First-principles data

r²SCAN+D3(BJ) gives rock-salt BaSe(001) (6.7 Å thick film) a theoretical band-gap energy of 2.51 eV. In experiments on bulk BaSe (Fm-3m), the band gap is 3.58 eV. PBE0@PBE gives the (010) surface of BaPI (Cc) (12.7 Å film) (remark: doubtful: the cells may differ in a second way, such as a distortion that only some of them made, so their differences needn't come from the stated change) a theoretical band-gap energy of 1.29 eV. r2SCAN predicts that O_{i}^{×} in WO3 (tungsten oxide) (Pm-3m) (calculated in a cell of 32 atoms) has a theoretical largest energy gap near the Fermi level of 0.826 eV and a theoretical HOMO-LUMO energy gap ΔEHL of 0.000 eV. Experiment gives WO3 (P21/c) a band gap of 2.8 eV (n-type). PBEsol gives In substituting for Ge in Ru4GeSi3 (R3) (1 in 4) a substitution energy of 1.56 eV. LDA predicts that K3NaTe2O6 (P-3) has a theoretical band-gap energy of 3.48 eV. PBE gives Ca2NH(11-20) (P-3m1) (3.5 Å thick film) a surface energy γ of 0.64 J/m². PBE predicts that a (001) slab of NiS (nickel sulfide) (Fm-3m) (18.6 Å thick film) has an electronic density of states near the Fermi level (within about 0.2 eV) of 0.773 states/eV per atom. PET-MAD-S 1.6 (machine-learned potential) gives intermetallic Mg2CdAg3 (P-3m1) a compression modulus of 69 GPa. r2SCAN predicts that intermetallic WMoAl10 (P312) has an electronic density of states near the Fermi level (within about 0.4 eV) of 0.177 states/eV per atom. optB88-vdW gives LiBiSeTe(100) (Pmn21) (6.7 Å thick film) an E_vac − E_CBM of 4.46 eV. PBE+D3(BJ) gives a sheet of BiSbSe2Te (P2/m) (1 layer) an IP of 5.59 eV. PBE predicts that intermetallic TaNbW2Mo2(010) (Amm2) (6.8 Å thick film) (remark: doubtful: it includes the strain energy of another functional's geometry) has a surface energy γ of 2.86 J/m². r2SCAN gives the (010) surface of TiO2 (Pnma) (7.5 Å film) (remark: doubtful: it includes the strain energy of another functional's geometry) a surface energy γ of 0.50 J/m². Measurements on TiO2 (rutile, P42/mnm) find a mean surface energy of 2.2 J/m² (calorimetry). PET-MAD-S 1.6 (machine-learned potential) gives InGaAl6P6As2 (Cm) a Hill-averaged shear modulus GH of 42.70 GPa, a VRH-averaged elastic modulus E of 107.4 GPa, an ω_max(Γ) of the simulation cell of 455.3 cm^-1 and an E_mix (ref. GaAl3P3As and InAl3P3As, both R3m) of -1.538 meV/atom. optB88-vdW gives the (010) surface of HfZrNbN3 (Imm2) (8.9 Å film) a workfunction of 2.79 eV. LDA gives Ti2Cu12AlNi (Fmm2) an electronic density of states near the Fermi level (within about 0.4 eV) of 0.590 states/eV per atom.